Computed values

With SevenNet-0 (machine-learned potential), we obtain for trigonal F6 Li2 Si1 [No. 162] (remark: without LO-TO splitting) a top zone-centre optical mode of 624 cm⁻¹.
Calculations on hexagonal ZnSe (-0.5% uniaxial strain along [11-20]) with DFT-PBEsol (remark: without LO-TO splitting) yield a top zone-centre optical mode of 214 cm⁻¹. As measured, unstrained ZnSe (zinc blende, F-43m) has a highest zone-centre phonon of 205 cm⁻¹ (powder, 300 K, Raman scattering).
With DFT (LDA), we obtain for rock-salt SnSe [Fm-3m] (-4.5% uniaxial strain along [111], other dimensions held) (remark: without LO-TO splitting) a top zone-centre optical mode of 83 cm⁻¹.
Calculations on WSCl4 [P-1] (at 2 GPa) with rVV10 (remark: without LO-TO splitting) yield a top zone-centre optical mode of 543 cm⁻¹.
Calculations on trigonal Mo1 Nb1 Se1 Te3 [No. 156] (-3% biaxial strain in the (0001) plane) with rVV10 (remark: without LO-TO splitting) yield a top zone-centre optical mode of 273 cm⁻¹.
Calculations on tetragonal Hg1 Pd1 Zr4 [No. 123] with DFT (LDA) (remark: without LO-TO splitting) yield a top zone-centre optical mode of 226 cm⁻¹.
Calculations on orthorhombic As2 Ba1 Pd1 [No. 63] (on the lattice of BaPdSb2) with PET-MAD-S 1.6 (machine-learned potential) (remark: without LO-TO splitting) yield a top zone-centre optical mode of 155 cm⁻¹.
Calculations on trigonal Ag2 Mg2 P4 Sr3 [No. 164] (-2% biaxial strain in the (10-10) plane) with DFT-r2SCAN (remark: without LO-TO splitting) yield a top zone-centre optical mode of 356 cm⁻¹.
Calculations on monoclinic Ag1 Au1 Cu2 [No. 10] with DFT-HSE06 (remark: without LO-TO splitting) yield a top zone-centre optical mode of 200 cm⁻¹.
Calculations on cubic B3 C1 Hf4 [No. 221] with SevenNet-l3i5 (machine-learned potential) (remark: without LO-TO splitting) yield a top zone-centre optical mode of 540 cm⁻¹.
With PET-OMat-S (machine-learned potential), we obtain for Ru3Al5 [P-6m2] (remark: without LO-TO splitting) a top zone-centre optical mode of 383 cm⁻¹.
With DFT-PBEsol, we obtain for tetragonal Hf1 Si1 Ti1 [No. 129] (+2.4% uniaxial strain along [110]) (remark: without LO-TO splitting) a top zone-centre optical mode of 364 cm⁻¹.
Calculations on cubic Al1 Co2 Fe1 [No. 225] (-1.2% uniaxial strain along [001]) with EAM (force field) (remark: without LO-TO splitting) yield a top zone-centre optical mode of 342 cm⁻¹.
With PBEsol+D3(BJ), we obtain for orthorhombic F3 P1 [No. 40] (at 1 GPa) (remark: without LO-TO splitting) a top zone-centre optical mode of 792 cm⁻¹.
With PET-OMat-S (machine-learned potential), we obtain for NiPdZn2As2 [P-4m2] (+1.5% uniaxial strain along [100]) (remark: without LO-TO splitting) a top zone-centre optical mode of 216 cm⁻¹.
With DFT-PBEsol, we obtain for Hf₂CSe MAX phase (remark: without LO-TO splitting) a top zone-centre optical mode of 594 cm⁻¹.
With PET-OMat-S+D3(BJ) (machine-learned potential), we obtain for triclinic I6 Pt1 Se2 [No. 2] (remark: without LO-TO splitting) a top zone-centre optical mode of 221 cm⁻¹.
With DFT-PBEsol, we obtain for rhombohedral Ga1 In1 N4 Sc2 [No. 160] (remark: without LO-TO splitting) a top zone-centre optical mode of 677 cm⁻¹.
Calculations on tetragonal Au1 Ba4 C2 Li1 O10 [No. 121] with DFT-PBEsol (remark: without LO-TO splitting) yield a top zone-centre optical mode of 1416 cm⁻¹.
Calculations on ZrWSe2Te2 [P3m1] with optB88-vdW (remark: without LO-TO splitting) yield a top zone-centre optical mode of 257 cm⁻¹.
With DFT-HSE06, we obtain for tetragonal Mo1 Ni1 [No. 129] (remark: without LO-TO splitting) a top zone-centre optical mode of 236 cm⁻¹.
With DFT-r2SCAN, we obtain for tetragonal Ba1 Cu2 Mg2 [No. 139] (-1.5% uniaxial strain along [001]) (remark: without LO-TO splitting) a top zone-centre optical mode of 241 cm⁻¹.
Calculations on wolframite-type NiMoO₄ [No. 13] (+2.4% uniaxial strain along [100], other dimensions held) with DFT-r2SCAN (remark: not the ground state; without LO-TO splitting) yield a top zone-centre optical mode of 825 cm⁻¹. Experiment gives unstrained NiMoO4 (P2/c) a highest zone-centre phonon of 852 cm⁻¹ (polycrystal, 295 K, Raman spectroscopy).
Calculations on Si2CN4 [Aea2] with DFT-PBEsol (remark: without LO-TO splitting) yield a top zone-centre optical mode of 2307 cm⁻¹.